DFT results

[HSEsol] Zr2N in #141, +4.5% biaxial strain in the (001) plane, other dimensions held (remark: without LO-TO splitting): highest zone-center phonon frequency = 537 cm⁻¹
[PBEsol] ZnPbF6 in #148, +3% uniaxial strain along [1-100], other dimensions held (remark: without LO-TO splitting): highest zone-center phonon frequency = 521 cm⁻¹
[HSE06] β1-Cu3Al in Fm-3m, -1% biaxial strain in the (111) plane (remark: without LO-TO splitting): highest zone-center phonon frequency = 294 cm⁻¹
[SevenNet-l3i5+D3(BJ) (machine-learned potential)] HgZnSeTe in R3m (remark: without LO-TO splitting): highest zone-center phonon frequency = 207 cm⁻¹
[r2SCAN] In2Ga2PAs3 in #160 (remark: without LO-TO splitting): highest zone-center phonon frequency = 328 cm⁻¹
[r2SCAN] ScInPbCl6 in #149 (remark: without LO-TO splitting): highest zone-center phonon frequency = 269 cm⁻¹
[PBEsol] ZnGa2Te4 in #111 (remark: without LO-TO splitting): highest zone-center phonon frequency = 226 cm⁻¹
[HSE06] CdZn5S4Se2 in #156 (remark: without LO-TO splitting): highest zone-center phonon frequency = 338 cm⁻¹
[PBEsol] YCu2Al in #166 (remark: without LO-TO splitting): highest zone-center phonon frequency = 309 cm⁻¹
[PET-MAD-S 1.6 (machine-learned potential)] RaCd2Sb2 in #164, at 4 GPa (remark: without LO-TO splitting): highest zone-center phonon frequency = 156 cm⁻¹
[r2SCAN] HfMoSn2S8 in #12, +1.5% biaxial strain in the (010) plane, other dimensions held (remark: without LO-TO splitting): highest zone-center phonon frequency = 336 cm⁻¹
[r2SCAN] cubic perovskite BaZrO3, -1% uniaxial strain along [001] (remark: without LO-TO splitting): highest zone-center phonon frequency = 522 cm⁻¹ [experiment: unstrained BaZrO3 (cubic perovskite, Pm-3m): highest zone-centre phonon 520 cm⁻¹ (ceramic, IR spectroscopy)]
[LDA] CsScS2 in #164 (remark: without LO-TO splitting): highest zone-center phonon frequency = 331 cm⁻¹
[rVV10] Tl3SeCl in #12, on the lattice of Tl3SCl (remark: without LO-TO splitting): highest zone-center phonon frequency = 156 cm⁻¹
[PBEsol] CsNa2YCl6 in #146 (remark: without LO-TO splitting): highest zone-center phonon frequency = 265 cm⁻¹
[LDA] Zn3TeN4 in #121 (remark: without LO-TO splitting): highest zone-center phonon frequency = 633 cm⁻¹
[PBEsol] LaAgMgIn4 in P4/mmm (remark: without LO-TO splitting): highest zone-center phonon frequency = 201 cm⁻¹
[PBEsol] Ge6SiC in P3m1 (remark: without LO-TO splitting): highest zone-center phonon frequency = 629 cm⁻¹
[PBEsol] SnGe2Si5 in #25, -1.2% biaxial strain in the (100) plane (remark: without LO-TO splitting): highest zone-center phonon frequency = 473 cm⁻¹
[HSE06] CsCuSe in #63, +2.4% uniaxial strain along [100], other dimensions held (remark: without LO-TO splitting): highest zone-center phonon frequency = 324 cm⁻¹
[PET-OMat-S (machine-learned potential)] Mn2SnTe4 in #65 (remark: not the ground state; without LO-TO splitting): highest zone-center phonon frequency = 172 cm⁻¹
[PBEsol] LaYPdGa in Amm2 (remark: without LO-TO splitting): highest zone-center phonon frequency = 178 cm⁻¹
[r2SCAN] WC-type NbN in #187, -1% uniaxial strain along [11-20] (remark: without LO-TO splitting): highest zone-center phonon frequency = 538 cm⁻¹
[HSE06] YLu3O8 in #8 (remark: without LO-TO splitting): highest zone-center phonon frequency = 1002 cm⁻¹